First-principles data

Crystal; Space group; System; Method; Remark; Result; experimental value
Ti3HfO; Pm-3m; -; LDA; -; V/N 14.2 Å³ per atom; -
Nb6CoRh; Pm-3; -; PBEsol+SOC; -; density of states within about 0.2 eV of the Fermi energy 0.851 states/eV per atom; -
Co6Li2CdSi3; Cmmm; -; PBEsol; -; formation energy per atom -0.29 eV per atom; -
Li2BeSiTe4; C2; -; HSE06; -; computed E_gap 2.12 eV; -
Ca2ScTaO6; P4/mmm; -; HSE06; -; computed minimum direct band gap 3.398 eV; -
Cs2KSnOF5; I4mm; -2.4% uniaxial strain along [110], other dimensions held; CHGNet 0.3.0+D3(BJ) (machine-learned potential); -; "ΔE vs. the undeformed cell 2.676 meV per atom; applied uniaxial stress (σ > 0 for tension) -1.864 GPa"; -
Co12Ag3Pd; P-6m2; on the lattice of Co12Cu3Pd; TASK; -; "density of states within about 0.4 eV of the Fermi energy 0.721 states/eV per atom; spin polarisation near the Fermi level -70.32 %; maximum local spin moment 1.819 Bohr magnetons"; -
Cu3AgZn2Si2Te8; C2; +1% biaxial strain in the (010) plane; PBEsol; -; V/N 27.0 Å³ per atom; -
CaIrNi; Imma; -; HSE06; -; V/N 16.4 Å³ per atom; -
Sc2In2Al3N7; Cm; -2.4% uniaxial strain along [010]; CHGNet 0.3.0+D3(BJ) (machine-learned potential); -; V/N 10.5 Å³ per atom; -
Ag2HgBr2I2; P1; -; PBEsol; -; minimum optical phonon frequency ω_min at the Γ point (imaginary modes negative) 25.26 1/cm; -
C22H12N2O2S; P-1; at 1 GPa; HSE06+D3(BJ); doubtful: the cell isn't fully relaxed; V/N 9.3 Å³ per atom; C22H12N2O2S (P-1) at ambient pressure: volume 10.21 Å³/atom (173 K, diffraction)
Cu3Ga; Fm-3m; on the lattice of Co3Ga; r²SCAN; -; "⟨dNN⟩ 2.457 Å; avg. NN distance at the Cu site (8 neighbors) 2.457 Å"; -
Cd4HgO5; C2/m; +1.2% biaxial strain in the (001) plane; r²SCAN; -; V/N 13.6 Å³ per atom; -
Sc4Ru3Pd; P4/mmm; -; LDA; -; density of states within about 0.4 eV of the Fermi energy 0.638 states/eV per atom; -
Pt5NiCu4; P4/mmm; -; PBEsol; -; total magnetic moment per atom 0.16 μB per atom; -
MgWSe4; P2/c; -; LDA; doubtful: it includes the strain energy of another functional's geometry; formation energy per atom -0.45 eV per atom; -
In3BAl2Sb6; Pmm2; -; r²SCAN; -; formation energy per atom -0.05 eV per atom; -
PuZn2; Fd-3m; -; PBEsol+SOC; -; total magnetic moment per atom 1.64 μB per atom; -
Sb4TeSe3Cl4; P3m1; -0.8% biaxial strain in the (0001) plane; r²SCAN+D3(BJ); -; V/N 29.2 Å³ per atom; -
PdCoPt4; Pmmm; -; LDA; -; "density of states within about 0.2 eV of the Fermi energy 1.474 states/eV per atom; spin polarisation near the Fermi level -16.15 %; maximum local spin moment 1.879 Bohr magnetons"; -
In2AsSb; P4/nmm; started as P4/nmm; v2-sregTM; -; computed E_gap 0.00 eV; InAs0.50Sb0.50 (alloy, zinc blende, F-43m): band gap 0.11 eV (film, 5 K, magneto-infrared transmission)
Co6CdHg2Si3; Cmmm; -; PBEsol; -; formation energy per atom -0.24 eV per atom; -
Ni3RhPt2; P3m1; -; rMS-RPBEl; doubtful: it includes the strain energy of another functional's geometry; formation energy per atom 0.07 eV per atom; -